Within hybrid DFT (HSE06), Sr₂CeO₄ (space group No. 61) is found to have a highest vibration at Γ, without the longitudinal shift, in HSE06 of 650 cm⁻¹, a strength of the strongest infrared line in HSE06 of 1127 km/mol per formula unit, a strength per volume of all the infrared lines in HSE06 of 52.55 km/mol per Å³, a share of the strongest infrared line in the strength of all, in HSE06 of 18 % and a frequency of the strongest infrared line in HSE06 of 274 cm⁻¹.

B2O3 (space group P212121) was studied in HSE06+D3, where its highest vibration at Γ, without the longitudinal shift, in HSE06 equals 1545 cm⁻¹, its share of the strongest infrared line in the strength of all, in HSE06 equals 24 %, its strength of the strongest infrared line in HSE06 equals 1278 km/mol per formula unit, its strength per volume of all the infrared lines in HSE06 equals 91.69 km/mol per Å³ and its frequency of the strongest infrared line in HSE06 equals 1282 cm⁻¹.

KF (space group Fm-3m) was studied in hybrid DFT (HSE06), where its highest vibration at Γ, without the longitudinal shift, in HSE06 equals 176 cm⁻¹, its strength of the strongest infrared line in HSE06 equals 293 km/mol per formula unit, its strength per volume of all the infrared lines in HSE06 equals 7.58 km/mol per Å³, its share of the strongest infrared line in the strength of all, in HSE06 equals 100 % and its frequency of the strongest infrared line in HSE06 equals 176 cm⁻¹. In the lab, it shows a highest zone-centre phonon of 185.8 cm⁻¹.

InSbSeS₂ (space group No. 62) was studied in HSE06+D3, where its highest vibration at Γ, without the longitudinal shift, in HSE06 equals 337 cm⁻¹, its scattering efficiency of the strongest Raman line above 50 cm⁻¹ in HSE06 equals 10019.1 10⁻⁹ per cm and steradian, its share of the strongest Raman line in the spectrum's area, in HSE06 equals 29 %, its scattering efficiency of all the Raman lines above 50 cm⁻¹, longitudinal ones aside, in HSE06 equals 34304.0 10⁻⁹ per cm and steradian and its frequency of the strongest Raman line in HSE06 equals 292 cm⁻¹.

double perovskite Ba₂NiWO₆ was studied in hybrid DFT (HSE06), where its highest vibration at Γ, without the longitudinal shift, in HSE06 equals 833 cm⁻¹, its strength of the strongest infrared line in HSE06 equals 4943 km/mol per formula unit, its strength per volume of all the infrared lines in HSE06 equals 79.45 km/mol per Å³, its share of the strongest infrared line in the strength of all, in HSE06 equals 47 % and its frequency of the strongest infrared line in HSE06 equals 320 cm⁻¹. In experiments on it, the highest zone-centre phonon is 816 cm⁻¹ (powder, Raman).

Within hybrid DFT (HSE06), Ba₂LaAs₂I (space group No. 164) is found to have a highest vibration at Γ, without the longitudinal shift, in HSE06 of 170 cm⁻¹, a strength of the strongest infrared line in HSE06 of 1233 km/mol per formula unit, a strength per volume of all the infrared lines in HSE06 of 7.49 km/mol per Å³, a share of the strongest infrared line in the strength of all, in HSE06 of 74 % and a frequency of the strongest infrared line in HSE06 of 118 cm⁻¹.

Within hybrid DFT (HSE06), MgTiF₆ (space group No. 148) (remark: relaxed again into space group Fm-3m, with a volume 8% larger than its try's) is found to have a highest vibration at Γ, without the longitudinal shift, in HSE06 of 685 cm⁻¹, a scattering efficiency of the strongest Raman line above 50 cm⁻¹ in HSE06 of 25.6 10⁻⁹ per cm and steradian, a scattering efficiency of all the Raman lines above 50 cm⁻¹, longitudinal ones aside, in HSE06 of 59.4 10⁻⁹ per cm and steradian and a share of the strongest Raman line in the spectrum's area, in HSE06 of 43 %.

Within hybrid DFT (HSE06), BaAgCrTeO6 (space group F-43m) is found to have a highest vibration at Γ, without the longitudinal shift, in HSE06 of 816 cm⁻¹.